DFT results

With r2SCAN, we obtain for tetragonal MoNi [P4/mmm] (+1.6% equibiaxial strain in (001), other strain components zero) (remark: without LO-TO splitting) a top zone-centre optical mode of 221 cm⁻¹.
With LDA, we obtain for orthorhombic CoNiGe2 [Pmc2_1] (+3.38% shear, axes [100] and [010]) a near-Fermi-level density of states (DOS, window half-width ≈ 0.2 eV) of 0.389 states/eV per atom.
With PBE, we obtain for ZrWN2 [P4/mmm] a mean atomic volume of 11.1 Å3/atom.
Calculations on cubic zinc sulphide with LDA yield a ν_VRH of 0.311, a speed of sound (longitudinal, polycrystalline) of 5.513 km/s, a polycrystalline transverse sound velocity of 2.885 km/s and a θ_D from the mean sound velocity of 359.9 K. In the lab, ZnS (F-43m) shows a Poisson's ratio of 0.318 (zincblende, polycrystal, CVD multispectral grade), a longitudinal speed of sound of 5.38 km/s (sphalerite, isotropic polycrystal average), a transverse speed of sound of 2.78 km/s (from the shear modulus and density) and a Debye temperature of 315 K (cubic, 300 K).
With r2SCAN, we obtain for tetragonal CdSnMgO3 [P4mm] (pressurized to 6 GPa) a m_h* (harmonic average over directions) of 0.620 m_e.
Calculations on cubic GeTiO3 [Pm-3m] with PBE (remark: doubtful) yield an effective mass of electrons of 0.29 m_e.
Calculations on MoPt2 [Immm] (+1.2% biaxial strain in the (001) plane) with PBE yield a mean atomic volume of 15.6 Å3/atom. Measurements on unstrained MoPt2 (Immm) find a volume of 15.06 Å³/atom (diffraction).
With PBEsol, we obtain for ilmenite cadmium metastannate [R-3] (uniaxial strain ∥ [0001]: +2.4%) a theoretical band gap of 1.03 eV. Experiment gives unstrained CdSnO3 (ilmenite, R-3) a band gap of 3.07 eV.
With PBE+D3(BJ), we obtain for CdZnSe2 [R3m] a theoretical band gap of 0.69 eV. In the lab, CdZnSe2 (alloy, F-43m) shows a band gap of 2.1 eV (experimental value quoted from Adachi's 2009 compilation).
Calculations on Ge4SSe3 [Pm] (-1% uniaxial strain along [100]) with r2SCAN+rVV10 yield a mean atomic volume of 22.9 Å3/atom.
Calculations on hexagonal LiNa2CuSe2 [P-6m2] ((0001) plane strained biaxially by -1%) with PW91 yield a strain energy of 1.496 meV per atom and an average in-plane stress (tensile positive) of -1.175 GPa.
Calculations on CaSnZr2S6 [P4/mmm] with PBE yield a heat of formation of -1.14 eV/atom.
With CHGNet 0.3.0 (machine-learned potential), we obtain for orthorhombic Ti5CN4 [Immm] (uniaxial strain ∥ [001]: -1.6%) a strain energy of 1.693 meV per atom and a uniaxial tensile stress (negative in compression) of -3.466 GPa.
With PBEsol, we obtain for HfVO4 [I-4m2] (spins ferromagnetic) a maximum atom-resolved spin moment of 0.808 μ_B.
With PBE+D3(BJ), we obtain for rhombohedral ordered AlTe0.5Se0.5 [R3m] (+0.75% shear, axes [11-20] and [0001]) a strain energy of 0.047 meV per atom and a τ of 0.065 GPa.
With r2SCAN, we obtain for hexagonal Os (osmium) [P6_3/mmc] (pressurized to 2.5 GPa) a near-Fermi-level density of states (DOS, window half-width ≈ 0.2 eV) of 0.560 states/eV per atom and an average band velocity magnitude at E_F of 8.324 10⁵ m/s.
Calculations on orthorhombic CoB (cobalt monoboride) [Pnma] (uniaxial strain ∥ [010]: +2.4%) with PET-OMat-S (machine-learned potential) yield a mean atomic volume of 7.9 Å3/atom. Experiment gives unstrained CoB (Pnma) a volume of 7.86 Å³/atom (diffraction).
Calculations on cubic KYSn2O6 [Fm-3m] with MACE-MPA-0 (machine-learned potential) yield a heat of formation of -2.02 eV/atom.
With r2SCAN, we obtain for cubic STO [Pm-3m] a theoretical band gap of 2.27 eV. Measurements on SrTiO3 (Pm-3m) find a band gap of 3.2 eV (298 K).
Calculations on Sc3Al2BN6 [P3m1] with r2SCAN yield a mean atomic volume of 11.8 Å3/atom.
With LDA, we obtain for monoclinic Se3Cl2 [P2_1/c] a theoretical minimum vertical band gap of 1.573 eV.
With LDA, we obtain for trigonal Mg2SnSe3 [P-3m1] an effective mass of electrons of 0.25 m_e.
With SCAN, we obtain for SnO2 [P42/nmc] (remark: without LO-TO splitting) a top zone-centre optical mode of 732 cm⁻¹. Experimentally, SnO2 (rutile, P42/mnm) has a highest zone-centre phonon of 779.5 cm⁻¹ (powder, 80 K, Raman spectroscopy).
With PBE+D3(BJ), we obtain for MgZnO2 [R-3m] a mean atomic volume of 9.7 Å3/atom.